In2TiCl6 in C2/m, no. 12 by HISS → calculated band gap 2.22 eV
CdY4Se7 in Cm, no. 8 by DFT (r2SCAN) → calculated band gap 1.20 eV
CuAlCOCl4 in P-1, -1% uniaxial strain along [100] by DFT-LDA → calculated band gap 3.61 eV
B3N2As in P3m1, no. 156, constrained to the B3N2P lattice by hybrid DFT (HSE06) → calculated band gap 0.00 eV
MnGa2 in P4/mmm, no. 123 by hybrid DFT (HSE06) → calculated band gap 0.00 eV
NbMo2W in Ama2, no. 40 by r2SCAN+SOC → calculated band gap 0.00 eV
VIr in C2/m, no. 12 by hybrid DFT (HSE06) → calculated band gap 0.00 eV
MoIr5 in Cmmm, no. 65, P = 16 GPa by HSE12s → calculated band gap 0.00 eV
B2 strontium oxide by hybrid DFT (HSE06) → calculated band gap 4.24 eV; vs experiment: SrO (Fm-3m): band gap 6.0 eV
GaAl3N4 in C2/m, no. 12, -3% biaxial strain in (001), no Poisson relaxation by hybrid DFT (HSE06) → calculated band gap 4.91 eV; vs experiment: Al0.75Ga0.25N (alloy, wurtzite, P63mc): band gap 5.25 eV (film, 300 K, deep-UV photoluminescence)
Ba4S3O in C2/m, no. 12, constrained to the Ra4S3O lattice by DFT (r2SCAN) → calculated band gap 2.35 eV
SrAg2In in F-43m, no. 216 by HISS → calculated band gap 0.00 eV
Ca4AsSe2Cl in I4/mmm, on the lattice of Ca4AsS2Cl by DD-r2SCANH → calculated band gap 2.45 eV
W4Mo in Fmmm, +1.6% uniaxial strain along [010] by hybrid DFT (HSE06) → calculated band gap 0.00 eV
zirconium diselenide in R-3m, no. 166, (0001) in-plane biaxial strain of -1.5% by optB88-vdW (remark: doubtful: the gap is so narrow that the bands may be crossed or inverted) → calculated band gap 0.05 eV; vs experiment: unstrained ZrSe2 (P-3m1): band gap 1.12 eV (single crystal, optical absorption)
AuBiO4 in I-4, no. 82 by mBEEF → calculated band gap 0.58 eV
Ba2La2Te3S in Cm, no. 8 by DFT (r2SCAN) → calculated band gap 0.00 eV
MgY2SiO6 in I4/m, on the lattice of MgLa2SiO6 by hybrid DFT (HSE06) → calculated band gap 5.14 eV
Cs2Na2SeTe in P4mm by DD-r2SCANH → calculated band gap 3.84 eV
Mg4IrPdIn2 in P-6m2, no. 187, constrained to the Mg4IrNiIn2 lattice by optB88-vdW → calculated band gap 0.00 eV
LiLaS2 in P-3m1 by hybrid DFT (HSE06) → calculated band gap 3.09 eV
ZnIn2SiN4 in I-42m, no. 121 by optB88-vdW → calculated band gap 0.98 eV
BeCu2SiS4 in I-42m, no. 121, (100) in-plane biaxial strain of +1% by hybrid DFT (HSE06) → calculated band gap 2.75 eV
Nb5Mo3C4 in Cm, no. 8 by hybrid DFT (HSE06) → calculated band gap 0.00 eV
GaAlN2 in P-4m2 by M05 → calculated band gap 5.09 eV
ZnRhF6 in R-3, +2.4% biaxial strain in the (0001) plane by HISS → calculated band gap 3.49 eV
Ba3SrAg4Se6 in Cm, no. 8, -1.5% biaxial strain in (100), no Poisson relaxation by hybrid DFT (HSE06) → calculated band gap 2.03 eV
CsTlIn2I4 in P2/m, no. 10, +1% uniaxial deformation along [010] by mTASK → calculated band gap 3.73 eV
Na2InAlSe4 in I-4 by DFT (PBEsol) → calculated band gap 1.91 eV
AlBN2 in R3m, no. 160, P = 10 GPa by hybrid DFT (HSE06) → calculated band gap 4.18 eV
MgZn5O6 in P3m1, no. 156 by r2SCAN0 → calculated band gap 3.79 eV
lithium disulfide in P-1, no. 2 by DFT (r2SCAN) → calculated band gap 1.92 eV